Compound, Symmetry, Case, Method, "Calculated direct gap E_g,dir [eV]", measured
ordered Hf0.5Zr0.5O2 (110), "I41/a, #88", 5.4 Å thick layer, DFT (PBE), 2.880, -
PbCdSSe, R3m, "(11-20) surface, 8.0 Å film", DFT (PBEsol), 1.893, -
monoclinic AlGaO3, -, -, DFT (PBEsol), 3.223, "AlGaO3 (alloy, R-3c): band gap 6.45 eV (film, XPS energy-loss onset)"
rhombohedral antimony telluride, -, "2D slab, 3-layer stack", HSE06 hybrid DFT, 0.574, -
HCdOCl, "P63mc, #186", -, DFT-LDA, 2.192, -
InSb3Te6, "Pm, #6", "2D slab, 1-layer", DFT-LDA, 0.721, -
ordered Sr0.5Ca0.5Te, "P4/mmm, #123", -, HSE06@PBE, 2.498, -
ZrHf2S2Se4, "Cm, #8", "2D slab, 1-layer", PBE+D3(BJ), 0.619, -